Q: What does GFN1-xTB (tight binding) give for Al3PAs2 (space group Cmc21) (remark: without LO-TO splitting)?
A: The highest optical phonon frequency at Γ is 405 cm⁻¹.

Q: What does PBEsol give for HgTiO3 (space group Imma)?
A: The V/N is 11 Å^3/atom.

Task: estimate the PBE result for Ba2SbF (space group P4/mmm).
Answer: V/N 36 Å^3/atom

Q: What does r2SCAN give for trigonal HfV5CN5 (space group P3m1) ((0001) biaxial strain, ε = -2.4%)?
A: The calculated bandgap is 0.0 eV.

Q: What does PBE+rVV10L give for a sheet of SbTaSe4?
A: The E_vac − E_F is 5.2 eV.

Task: estimate the PBEsol result for BiVSe4 (space group P21/m) (started as P21).
Answer: formation energy from the elements -0.3 eV atom⁻¹

Q: What does LDA give for cubic Sc3AlN4 (space group Pm-3m)?
A: The V/N is 10 Å^3/atom.

Q: What does PET-MAD-S 1.6 (machine-learned potential) give for trigonal Ga2AlSb3 (space group P3m1) (remark: without LO-TO splitting)?
A: The highest optical phonon frequency at Γ is 329 cm⁻¹.

Q: What does LAK give for rutile tin dioxide (+1.6% [001] uniaxial strain)?
A: The frequency of the lowest Γ-point optical mode (negative values denote imaginary frequencies) is 130.3 cm⁻¹.

Task: estimate the PET-OMat-S (machine-learned potential) result for trigonal Ta3NbNi8 (space group P3m1).
Answer: V/N 13 Å^3/atom

Q: What does PBEsol give for monoclinic Mg3Zn3W2N8 (space group Pm) ((001) biaxial strain, ε = +1.5%)?
A: The calculated direct gap E_g,dir is 3.103 eV.

Q: What does WC give for cubic W3Pt (space group Pm-3m) (in the unit cell of Fe3Pt)?
A: The average DOS within approximately ±0.2 eV of the Fermi level is 0.602 states/eV per atom and the mean carrier speed at the Fermi energy is 8.125 10⁵ m/s.

In the lab, GaAl2N3 (alloy, P63mc) shows a band gap of 4.87 eV (film, optical transmittance and reflectance).
Task: estimate the PBE0+D4 result for GaAl2N3 (space group Cm) (+3.6% biaxial strain in the (001) plane).
Answer: calculated direct gap E_g,dir 4.643 eV

Task: estimate the LAK result for trigonal InGaSb2 (space group P3m1) ((10-10) biaxial strain, ε = -3%).
Answer: strain energy 16.79 meV/atom and average in-plane stress (σ_xx + σ_yy)/2 (tensile > 0) -2.889 GPa

Task: estimate the PBEsol result for SnGe2Se3 (space group Immm).
Answer: formation energy from the elements -0.3 eV atom⁻¹

Q: What does PBE give for TiRe (space group Cmmm)?
A: The volumetric mass density is 12.77 g/cc, the avg. NN distance r_NN is 2.654 angstrom, the unit-cell edge length a is 3.102 angstrom, the cell parameter along the b axis is 4.557 angstrom, the unit cell dimension c is 4.307 angstrom and the ⟨d⟩ from the Re site to its 14 NNs is 2.885 angstrom.